Computed values

| Compound | Space group | System | Method | Remark | Result | experiment |
|---|---|---|---|---|---|---|
| Al2SSe2 | Cc | +0.5% uniaxial strain along [001] | GLLB-SC | - | calculated Eg 4.80 eV | - |
| CsK2TlCl4 | No. 10 | +1.5% biaxial strain in the (010) plane | r²SCAN | - | calculated minimum direct band gap 4.581 eV | - |
| Sc2Sb2STe5 | - | isolated sheet | PBEsol | doubtful | IP 5.10 eV | - |
| In2S3 | R-3c | +1% uniaxial strain along [11-20] | HSE06 | - | average transverse strain -0.352 % | - |
| Sc3SnN2 | No. 194 | at 6 GPa | r²SCAN | doubtful | absorption index k at 589 nm 2.963 | - |
| W2SSe2Te | No. 156 | +1.6% biaxial strain in the (0001) plane | optB86b-vdW | - | calculated Eg 0.35 eV | - |
| CaFeSi2 | No. 63 | at 2.5 GPa | PBEsol | - | cell parameter a 4.112 Å; b-axis length 16.34 Å; c-axis length 3.863 Å; crystal density 3.892 g/cm3; mean nearest-neighbor separation 2.437 Å; smallest first-neighbour distance of iron 2.241 Å | - |
| VAu2 | No. 191 | - | MACE-MPA-0 (machine-learned potential) | not the ground state | Voigt–Reuss–Hill shear modulus 18.76 GPa; E_Hill 53.59 GPa; C11 180.3 GPa; C12 169.8 GPa; C13 39.35 GPa; C33 263.9 GPa | - |
| MgLa2C2 | I4/mmm | - | OFR2 | - | cell volume per atom 20.9 Å3/atom | - |
| NbMo3SSe7 | No. 156 | -1.6% biaxial strain in the (0001) plane | HSE06 | - | calculated Eg 0.00 eV | - |
| NaSnF2I | No. 11 | - | r²SCAN | - | me* 0.71 m_0 | - |
| Hf2VGe2 | No. 127 | - | r²SCAN | - | B0 157 GPa | - |
| Sr2YScCu4Zn4 | No. 12 | - | PET-OMat-S (machine-learned potential) | - | B0 51 GPa | - |
| C18H12F4 | P-1 | -1% uniaxial strain along [010] | HSE06+D3 | - | distance from carbon to the furthest atom in its first coordination sphere 1.449 Å; average transverse strain 0.539 % | - |
| HfAlS2 | No. 166 | - | WC | - | near-Fermi-level density of states (DOS, window half-width ≈ 0.2 eV) 0.417 states/eV per atom | - |
| Sc6P4SeS | No. 5 | - | vdW-DF3-opt1 | - | near-Fermi-level density of states (DOS, window half-width ≈ 0.4 eV) 0.318 states/eV per atom | - |
| In2GaBAs4 | No. 121 | - | LDA | - | calculated Eg 0.00 eV | - |
| LaPd6Sb | No. 123 | - | HSE06 | - | near-Fermi-level density of states (DOS, window half-width ≈ 0.2 eV) 0.255 states/eV per atom | - |
| Pt3Ni4Cu | No. 139 | - | rVV10 | - | orbital contribution to the magnetic moment of the most magnetic element 0.031 Bohr magnetons; Poisson's ratio νH in the Hill approximation 0.328; longitudinal wave speed cL in a polycrystal 4.630 km s⁻¹; polycrystalline transverse sound velocity 2.344 km s⁻¹; Debye temperature from elastic constants 330.3 K | - |
| Sc4RuCo | No. 97 | - | HSE06 | - | cell volume per atom 19.2 Å3/atom | - |
| K4NiPdSe4 | No. 12 | on the lattice of K4NiPdTe4 | r²SCAN | - | calculated Eg 0.58 eV | - |
| HfTiTe4 | No. 10 | - | GAM | - | near-Fermi-level density of states (DOS, window half-width ≈ 0.2 eV) 0.410 states/eV per atom | - |
| ScBiO3 | Cc | +0.75% uniaxial strain along [001] | MACE-MPA-0+D3(BJ) (machine-learned potential) | - | cell volume per atom 13.9 Å3/atom | unstrained ScBiO3 (C2): volume 13.73 Å³/atom (diffraction) |
| NaCaIrH6 | No. 131 | - | optB88-vdW | - | cell volume per atom 10.3 Å3/atom | - |